First-principles data

Rb2LiInH6 [Fm-3m] | GGA-PBEsol | theoretical smallest valence-to-conduction band gap at the same k-point: 1.472 eV
InGa3SbAs3 [P1], on the lattice of InAl3SbAs3 | MS1 (remark: doubtful: the gap is so narrow that the bands may be crossed or inverted) | theoretical smallest valence-to-conduction band gap at the same k-point: 0.061 eV
InBa3O4F [I4/mcm] | GGA-PBEsol | theoretical smallest valence-to-conduction band gap at the same k-point: 3.198 eV
C6Cl2N2S4 [P21/c], at 6 GPa | HSE06+D3(BJ) | theoretical smallest valence-to-conduction band gap at the same k-point: 1.126 eV
PbSb2O6-type SrSb2O6 [P-31m] | LDA | theoretical smallest valence-to-conduction band gap at the same k-point: 3.181 eV
MoBaSe4 [I41/a] | GW (G₀W₀@HSE06) | theoretical smallest valence-to-conduction band gap at the same k-point: 1.942 eV
C22H12N2O2S [P-1], at p = 0.5 GPa | DD-r2SCANH | theoretical smallest valence-to-conduction band gap at the same k-point: 2.367 eV
ordered Pb3Cd2Se2Te0.5S2.5 [Pm], -4.5% axial strain in the [100] direction | LC-ωPBE (remark: doubtful: the step to a band edge, which was taken from another method's bands, may not hold here) | theoretical smallest valence-to-conduction band gap at the same k-point: 4.654 eV
rock-salt AlN, +1.5% [001] uniaxial strain, lateral dimensions fixed | MN12-L | theoretical smallest valence-to-conduction band gap at the same k-point: 7.329 eV; vs lab value: AlN (F-43m): smallest direct gap 5.93 eV (film, spectroscopic ellipsometry)
Pb5Ge3O8 [I4mm] | revPBE0 | theoretical smallest valence-to-conduction band gap at the same k-point: 2.416 eV | median energy of optical excitations: 6.449 eV
Au2TlKI4 [I222], (010) biaxial strain, ε = -2.4% | WC | theoretical smallest valence-to-conduction band gap at the same k-point: 2.519 eV
Cd4SSe2Te [I-42m] | HSE06 | theoretical smallest valence-to-conduction band gap at the same k-point: 1.526 eV | hole conductivity effective mass (directional harmonic mean): 0.307 m₀
GaLaH4F2 [I4/mmm] | vdW-DF | theoretical smallest valence-to-conduction band gap at the same k-point: 2.572 eV
Al2Zn3S5Se [R3], (0001) biaxial strain, ε = +1% | LDA | theoretical smallest valence-to-conduction band gap at the same k-point: 2.059 eV
La2AsN [P4/mmm], +1.2% axial strain in the [110] direction | HSEsol (remark: doubtful: the gap is so narrow that the bands may be crossed or inverted) | theoretical smallest valence-to-conduction band gap at the same k-point: 0.087 eV
In3ScSr2O8 [R-3m] | r²SCAN | theoretical smallest valence-to-conduction band gap at the same k-point: 2.632 eV
HgCdBeSe3 [P3m1], cell parameters taken from BeCdHgS3 | HSE06 | theoretical smallest valence-to-conduction band gap at the same k-point: 1.525 eV
PtNi3Ti3P4 [Cm] | GW (G₀W₀@r2SCAN) | theoretical smallest valence-to-conduction band gap at the same k-point: 1.088 eV
GaTlO2 [Ima2] | r2SCANh | theoretical smallest valence-to-conduction band gap at the same k-point: 3.490 eV
HgCsNO3Cl2 [P63/mmc], (10-10) biaxial strain, ε = +0.5% | r²SCAN | theoretical smallest valence-to-conduction band gap at the same k-point: 3.439 eV; vs lab value: unstrained HgCsNO3Cl2 (P63/mmc): band gap 3.1 eV
C12Cl8N4O2 [C2/m] | r2SCAN+rVV10 | theoretical smallest valence-to-conduction band gap at the same k-point: 1.200 eV
HfSiO4 [P-4m2] | GW (G₀W₀@PBE) | theoretical smallest valence-to-conduction band gap at the same k-point: 4.260 eV
Cs2SH2Br4 [I4/mmm] | DD-r2SCANH | theoretical smallest valence-to-conduction band gap at the same k-point: 2.268 eV
Cu2SiSe3 [P21/c] | HSE06 | theoretical smallest valence-to-conduction band gap at the same k-point: 2.062 eV